Simulation summary

According to PET-MAD-S 1.6 (machine-learned potential), PdCuSnBi (P3m1) has a volume of 20.7 Å³/atom.

At the PBE+D3(BJ) level, ordered Sn₀.₅Ge₀.₅S₁.₅Se₀.₅ (P3m1, No. 156) (m/n superlattice, m = 1, n = 1) shows a calculated band gap of 0.00 eV.

At the GLLB-SC level, ordered Mo₀.₅W₀.₅Se₀.₂₅Te₁.₇₅ (Pm, No. 6) (m/n superlattice, m = 1, n = 1) shows a calculated band gap of 1.03 eV.

According to DFT (LDA), Cd2MnNiS4 (P3m1) (2 + 2 superlattice) has a density of states within about 0.4 eV of the Fermi level of 0.553 states/eV per atom, a spin polarisation near the Fermi level of -17.15 % and a largest spin moment on one atom of 4.345 μB.

According to DFT (PBE), ordered CsCaBr₁.₅Cl₁.₅ (P-6m2, No. 187) (m/n superlattice, m = 1, n = 1) has a formation energy of -2.17 eV/atom.

According to PET-OMat-S (machine-learned potential), Ga4SbPAs2 (Pm) (1 + 1 superlattice) has a bulk modulus of 57 GPa.

According to rSCAN, Ga₄PAsBiSb (Cm, No. 8) (m/n superlattice, m = 1, n = 1) has a density of states within about 0.4 eV of the Fermi level of 0.059 states/eV per atom.

According to MACE-MPA-0 (machine-learned potential), ordered TiTa₀.₅Nb₀.₅CuRu (Pmm2, No. 25) (m/n superlattice, m = 2, n = 2) has a volume of 15.0 Å³/atom.

According to DFT (r2SCAN), Ag3Au3InSn (P3m1) (2 + 2 superlattice) (remark: doubtful: the average over energy may be far from the value at the Fermi level itself, and can even change the other way) has a density of states within about 0.4 eV of the Fermi level of 0.284 states/eV per atom.

According to HSEsol, an isolated sheet of BiSbSe₂Te (bilayer, one layer rotated by 180°, Se directly above Te) (remark: doubtful) has an electron affinity of 4.68 eV.

At the DFT (PBEsol) level, an isolated sheet of Tl₂O (2L, parallel orientation, Tl eclipsing Tl) shows an electron affinity of 4.29 eV.

According to DFT (LDA), an isolated sheet of SbNbC₂ (bilayer, parallel stacking, Sb over Nb) has a binding energy of the two layers of 0.604 J/m².

At the HSE06@PBE level, BaSrZrSnO6 (Pmm2) (2 + 2 superlattice) shows a calculated band gap of 4.92 eV.

At the DFT (LDA) level, CrMo (Cmmm, No. 65) (m/n superlattice, m = 1, n = 1) shows a calculated band gap of 0.00 eV.

According to GW (G0W0 from PBE), ordered W₀.₅Mo₀.₅S₂ (P-6m2, No. 187) has a calculated band gap of 1.27 eV. In the lab, W0.5Mo0.5S2 (alloy, P63/mmc) shows a band gap of 1.4 eV (photoluminescence at ambient conditions).

According to PBE+D3(BJ), an isolated sheet of GaS (bilayer, parallel stacking, S over Ga) has a binding energy of the two layers of 0.288 J/m².